formula; space group; system; functional; remark; result; observed
Mn2Al; I4/mmm; -; DFT (r2SCAN); -; magnetic moment per atom 0.00 Bohr magnetons per atom; -
KFeCl4; P1; -; r2SCAN+U+rVV10; -; density ρ 2.33 g/cm³; -
NbBr4; #43; -; r2SCAN+D4; -; volume 28.8 Å³/atom; NbBr4 (C2/m): volume 28.93 Å³/atom (298 K, diffraction)
MgFe3O2(PO4)2; #14; -; a study of an altermagnet's splitting in HSE06 (with r2SCAN+U's k-mesh correction); from a coarse k-mesh; average altermagnetic spin splitting (HSE06) 0.014 eV; -
MnS; #194; -; hybrid DFT (HSE06); -; "calculated smallest direct band-gap energy Eg,dir 3.15 eV; density ρ 4.11 g/cm³"; MnS (α, cubic, Fm-3m): density 4 g/cm³ (298 K)
Cs2KBi; #194; -; hybrid DFT (HSE06); -; calculated Eg 0.49 eV; -
Li2PtF6; #136; -; DFT (r2SCAN); -; formation energy from the elements -2.35 eV per atom; -
Ba7O4I6; C2/m; -; r2SCAN+rVV10; -; volume 35.8 Å³/atom; -
LaGdFeSi2; #12; -; DFT (PBE); -; magnetic moment per atom 1.44 Bohr magnetons per atom; -
Ga5Al(BO3)6; #2; -; DFT (r2SCAN); -; calculated Eg 5.27 eV; -
MgBe2As2; P-3m1; -; LAK; -; calculated LAK band gap 0.94 eV; -
OsNCl4; #36; -; DFT (r2SCAN); -; volume 27.1 Å³/atom; -
MoF4; #70; ISPIN = 1; r2SCAN+rVV10; -; volume 11.4 Å³/atom; -
Cu2NiO3; #5; -; DFT (r2SCAN); -; calculated Eg 0.50 eV; -
TlSbTeSe; #11; -; r2SCAN+rVV10; -; formation energy from the elements -0.29 eV per atom; -
Sr2CuTaO6; #12; -; hybrid DFT (HSE06); -; calculated Eg 2.49 eV; -
Mn(NH3)2Cl2; C2/m; -; r2SCAN+rVV10; -; magnetic moment per atom 0.00 Bohr magnetons per atom; -
Ca9Cu7Ag2; #47; -; DFT (r2SCAN); -; volume 26.6 Å³/atom; -
CaEu4N3; R-3m; -; DFT (r2SCAN); -; formation energy from the elements -0.98 eV per atom; -
NbSiBr8; #12; -; hybrid DFT (HSE06); -; calculated Eg 1.97 eV; -
KAs4O6F; #183; -; hybrid DFT (HSE06); -; calculated Eg 4.08 eV; -
TaW2ReB4; Pmm2; -; DFT (r2SCAN); -; formation energy from the elements -0.43 eV per atom; -
Fe2VF6; #136; element: V; r2SCAN+U+V; -; "mean Hubbard parameter U from r2SCAN linear-response calculations 5.87 eV; r2SCAN linear-response inter-site V averaged over the ligands 1.50 eV"; -
huntite (CaMg3(CO3)4); -; -; DFT (PBE); -; magnetic moment per atom 0.00 Bohr magnetons per atom; -
K3Cu2FeO4; #86; -; DFT (r2SCAN); -; formation energy from the elements -1.24 eV per atom; -
Ni6U2O11; P4/mmm; -; r2SCAN+U; -; "maximum local magnetic moment 1.67 Bohr magnetons; Js 0.00 T; ferromagnetic stabilization energy relative to the lowest competing magnetic order -68 meV per magnetic atom"; -
Na2CuNiO4; #2; -; r2SCAN+U; -; calculated Eg 0.63 eV; -
VCl2; Fd-3m; -; r2SCAN+U; -; formation energy from the elements -1.61 eV per atom; VCl2 (CdI2 type, P-3m1): formation enthalpy -110 kcal/mol (298 K)
Rb2MgSiS4; F222; -; hybrid DFT (HSE06); -; calculated smallest direct band-gap energy Eg,dir 4.25 eV; -
TlCu2Se2; #139; -; r2SCAN+rVV10; -; volume 20.7 Å³/atom; -
δ-Ni2Al3; #164; -; DFT (PBE); -; formation energy from the elements -0.61 eV per atom; formation enthalpy -67.5 kcal/mol, or -0.585 eV/atom (298 K)
Ca2Sn; #189; -; the RPA on formation and cohesion (on PBEsol's orbitals); from white Sn; formation energy from exact exchange plus RPA correlation (EXX+RPA) -0.67 eV per atom; -